{"compound": "CoSb2-type IrN₂(010) surface", "system": "slab thickness = 7.3 Å", "method": "GGA-PBEsol", "workfunction [eV]": 5.09}
{"compound": "SrMg₅P₄(11-20) surface", "space_group": "#164", "system": "slab thickness = 8.4 Å", "method": "HSE", "mean nearest-neighbour (NN) spacing [angstrom]": 2.585, "film thickness (nucleus to nucleus) [angstrom]": 6.599, "minimum nearest-neighbour distance [angstrom]": 2.494}
{"compound": "GdFeO3-type BiRhO₃(001) surface", "system": "slab thickness = 10.6 Å", "method": "MACE-MPA-0 (machine-learned potential)", "γ_surf [J/m^2]": 0.73}
{"compound": "Cu₂SbTe₃", "space_group": "#9", "method": "HSE", "theoretical Eg [eV]": 0.00}
{"compound": "InGa₂Sb₃", "space_group": "#9", "method": "B3LYP", "theoretical largest gap near EF [eV]": 0.365, "theoretical HOMO-LUMO gap [eV]": 0.365}
{"compound": "Y₆Ge₂As₃Se", "space_group": "#2", "system": "neutral Se on the Ge site, 36-site supercell", "method": "r2SCAN+SOC", "DOS near EF (about ±0.4 eV) [states/eV per atom]": 0.237}
{"compound": "ScCoCuIn", "space_group": "#216", "method": "N12", "remark": "doubtful", "largest atomic spin magnetic moment [μ_B]": 0.129}
{"compound": "CaTiGeO₅", "space_group": "#15", "system": "P incorporated on the O sublattice (next to 1 Ge), 1 of 20 replaced", "method": "HSE", "theoretical largest gap near EF [eV]": 1.958, "theoretical HOMO-LUMO gap [eV]": 1.958, "net spin magnetisation per cell [μ_B]": 1, "largest atomic spin magnetic moment [μ_B]": 0.389}
{"compound": "LaCuO₃", "space_group": "#57", "observed": "LaCuO3 (P4/mmm): volume 11.59 Å³/atom (diffraction)", "method": "r2SCAN+D3(BJ)", "cell volume per atom [Å³ per atom]": 13.8}
{"compound": "Rb₂CaCl₂I₂", "space_group": "#139", "method": "PET-MAD-S 1.6 (machine-learned potential)", "bulk modulus B [GPa]": 16}
{"compound": "CaLaInGa(110) surface", "space_group": "#216", "system": "slab thickness = 10.7 Å", "method": "HSE", "remark": "doubtful: it includes the strain energy of another functional's geometry", "γ_surf [J/m^2]": 0.69}
{"compound": "Y₂Ge₂Bi", "space_group": "#127", "system": "neutral Y vacancy, supercell size: 30 atoms, reference: pure elements", "method": "HSE", "remark": "doubtful: it includes the strain energy of another functional's geometry", "formation enthalpy [eV]": 2.45}
{"compound": "RuZn3Cd3", "space_group": "C2/m", "method": "WC", "remark": "doubtful: it includes the strain energy of another functional's geometry", "RuZn₆–RuCd₆ mixing energy (Fm-3m endmembers as reference) [meV atom⁻¹]": 67.09}
{"compound": "La₂Pd₄Ge₃Si", "space_group": "#115", "system": "neutral Pd vacancy (site 1 of 3), supercell size: 30 atoms, reference: pure elements", "method": "r²SCAN", "formation enthalpy [eV]": 1.82}
{"compound": "Hf3TiC2N2", "space_group": "P4/mmm", "method": "TM", "DOS near EF (about ±0.4 eV) [states/eV per atom]": 0.280}
{"compound": "Ca₃Mg₃In₂(10-10) surface", "space_group": "#189", "system": "slab thickness = 13.9 Å", "method": "TM", "workfunction [eV]": 3.22}
{"compound": "tetragonal Pt₂Si", "system": "Li incorporated on the Pt sublattice, 1 of 32 replaced", "method": "GGA-PBEsol", "substitutional energy [eV]": 0.73}
{"compound": "RbLi2InCl6", "space_group": "R-3", "system": "(11-20) surface, 9.6 Å film", "method": "HSEsol+SOC", "theoretical Eg [eV]": 4.68}
{"compound": "Pd₂Te₃(10-10) surface", "space_group": "#164", "system": "slab thickness = 7.1 Å", "method": "HSE", "workfunction [eV]": 4.80}
{"compound": "YGaN₂", "space_group": "#156", "method": "r²SCAN", "cell volume per atom [Å³ per atom]": 14.8}
{"compound": "BaTaRuAs2", "space_group": "I-4m2", "system": "Sb substituting for As, 1 in 10", "method": "MS0", "remark": "doubtful: it includes the strain energy of another functional's geometry", "substitutional energy [eV]": 0.95}
{"compound": "CoPdNi₂(100) surface", "space_group": "#119", "system": "slab thickness = 7.1 Å", "method": "rMS-RPBEl", "DOS near EF (about ±0.2 eV) [states/eV per atom]": 0.976, "near-EF spin polarization [%]": -70.74, "largest atomic spin magnetic moment [μ_B]": 2.110}
{"compound": "Cs₂K₂HgSb₂(11-20) surface", "space_group": "#166", "system": "slab thickness = 6.1 Å", "method": "r2SCAN+SOC", "remark": "doubtful: it includes the strain energy of another functional's geometry", "γ_surf [J/m^2]": 0.19}
{"compound": "HfZr₃SiC₂", "space_group": "#63", "method": "r²SCAN", "D_calc [g/cm^3]": 7.476, "mean nearest-neighbour (NN) spacing [angstrom]": 2.357, "a [angstrom]": 3.422, "lattice parameter b [angstrom]": 11.26, "c [angstrom]": 11.63, "mean bond length at the Zr site for 2-fold coordination [angstrom]": 2.337}
{"compound": "Ti₄InGeN₂", "space_group": "#187", "method": "GGA-PBEsol", "remark": "without LO-TO splitting", "highest-frequency Γ mode without LO–TO splitting [cm^-1]": 600}
{"compound": "Bi₃Se₃O(0001) surface", "space_group": "#176", "system": "slab thickness = 12.1 Å", "method": "HSE", "theoretical Eg [eV]": 0.00}
{"compound": "Sc₈P₃S₄O", "space_group": "#166", "system": "As incorporated on the P sublattice, 1 of 6 replaced", "method": "HISS", "DOS near EF (about ±0.4 eV) [states/eV per atom]": 0.309}
{"compound": "ScInTe₂", "space_group": "#160", "system": "Bi incorporated on the Te sublattice (site 1 of 2), 1 of 14 replaced", "method": "GGA-PBEsol", "DOS near EF (about ±0.4 eV) [states/eV per atom]": 0.189}
{"compound": "ordered K₁.₅Na₁.₅Bi", "space_group": "#156", "method": "r²SCAN", "directional harmonic mean hole mass ⟨1/mh*⟩⁻¹ [mₑ]": 0.558}
{"compound": "ordered Sr₀.₇₅Ca₀.₂₅O", "space_group": "#221", "method": "SCAN+rVV10", "directional harmonic mean hole mass ⟨1/mh*⟩⁻¹ [mₑ]": 0.897}
{"compound": "MnRhP(001) surface", "space_group": "#62", "system": "slab thickness = 3.5 Å", "method": "HSE", "remark": "doubtful: it includes the strain energy of another functional's geometry", "γ_surf [J/m^2]": 1.27}
{"compound": "Mg₄Ga₂N", "space_group": "#141", "method": "PET-OMAD-S (machine-learned potential)", "bulk modulus B [GPa]": 64}